According to PET-OMat-S (machine-learned potential), CsCl-type CdGd has a mean atomic volume of 27 A^3/atom. At the PET-MAD-S 1.6 (machine-learned potential) level, layered LiMoO2 [R-3m] shows a mean atomic volume of 9 A^3/atom. At the PET-OMat-S (machine-learned potential) level, CGeSiSn [P3m1] shows a mean atomic volume of 19 A^3/atom. At the PET-OMat-S (machine-learned potential) level, ordered MgIn2Sb0.75As0.25 [Cm] shows a mean atomic volume of 27 A^3/atom. At the PET-MAD-S 1.6 (machine-learned potential) level, AsIn3Sb2 [I-4m2] shows a mean atomic volume of 33 A^3/atom. According to MACE-MPA-0+D3(BJ) (machine-learned potential), Al2GaLuO6 [Cm] has a mean atomic volume of 11 A^3/atom. According to PBE, L12 CuPd3 has a mean atomic volume of 15 A^3/atom. At the PBE+D3(BJ) level, tetragonal BiClO shows a mean atomic volume of 19 A^3/atom. Experiment gives it a volume of 18.52 Å³/atom (diffraction). At the PBE level, ordered Be5Zn0.5Cd0.5O6 [P1] shows a mean atomic volume of 8 A^3/atom. According to PBEsol, beta-Ga2O3 [C2/m] has a mean atomic volume of 11 A^3/atom. Experiment gives it a volume of 10.44 Å³/atom (273 K, diffraction). According to PBEsol, chalcopyrite CuInS2 has a mean atomic volume of 21 A^3/atom. In experiments on it, the volume is 21.20 Å³/atom (diffraction). According to PBEsol, c-BN has a mean atomic volume of 6 A^3/atom. Experiment gives it a volume of 5.91 Å³/atom (diffraction). According to SCC-DFTB (tight binding), Si-II has a mean atomic volume of 17 A^3/atom. Measurements on Si (Fd-3m) find a volume of 20.02 Å³/atom (diffraction). At the PBE level, LaAl2Ge2 [P-3m1] shows a mean atomic volume of 23 A^3/atom. As measured, it has a volume of 22.43 Å³/atom (diffraction). According to r²SCAN, Y3ScCu4 [Im-3m] has a mean atomic volume of 20 A^3/atom. According to MACE-MPA-0 (machine-learned potential), ordered Cd0.5Mg0.5S0.5Se0.5 [R3m] has a mean atomic volume of 27 A^3/atom. According to PBEsol, ordered Sc0.75Al0.25N [Pmmm] has a mean atomic volume of 11 A^3/atom. At the PBE+D3(BJ) level, ordered Hf0.5Zr0.5S1.5Te0.5 [Cm] shows a mean atomic volume of 24 A^3/atom. At the MACE-MPA-0 (machine-learned potential) level, TiW [Cmmm] shows a mean atomic volume of 16 A^3/atom. According to PBEsol, Li3SbS3 [R-3] has a mean atomic volume of 20 A^3/atom. At the MACE-MPA-0 (machine-learned potential) level, Ta2NbGe6 [C222] shows a mean atomic volume of 16 A^3/atom. According to PET-OMat-S (machine-learned potential), CdSnS2 [P4/mmm] has a mean atomic volume of 23 A^3/atom. According to PBE+D3(BJ), TaWS4 [Cm] has a mean atomic volume of 18 A^3/atom. At the PBEsol level, GeMo2Si5V [Cm] shows a mean atomic volume of 13 A^3/atom. At the EAM (force field) level, dhcp Pd [P63/mmc] shows a mean atomic volume of 15 A^3/atom. As measured, Pd (Fm-3m) has a volume of 14.71 Å³/atom (diffraction). According to PBE+D3(BJ), S [Pbam] has a mean atomic volume of 20 A^3/atom. Experiment gives S (Fddd) a volume of 25.76 Å³/atom (298 K, diffraction). At the WC level, Fe [Fm-3m] (remark: doubtful) shows a mean atomic volume of 10 A^3/atom. In the lab, it shows a volume of 11.58 Å³/atom (diffraction). According to PBEsol, Mo2NbW2 [Fmm2] has a mean atomic volume of 16 A^3/atom. At the MACE-MPA-0 (machine-learned potential) level, rock-salt InAs [Fm-3m] shows a mean atomic volume of 23 A^3/atom. When InAs (F-43m) is measured, the volume is 27.79 Å³/atom (diffraction). At the LDA level, AsP [P21] shows a mean atomic volume of 19 A^3/atom. According to PET-OMAD-S (machine-learned potential), B19 IrMo [Pmma] has a mean atomic volume of 15 A^3/atom. In experiments on IrMo (Pmma), the volume is 14.64 Å³/atom (diffraction). According to PBEsol, fluorite O2Pa has a mean atomic volume of 13 A^3/atom. Experimentally, O2Pa (Fm-3m) has a volume of 14.00 Å³/atom (diffraction).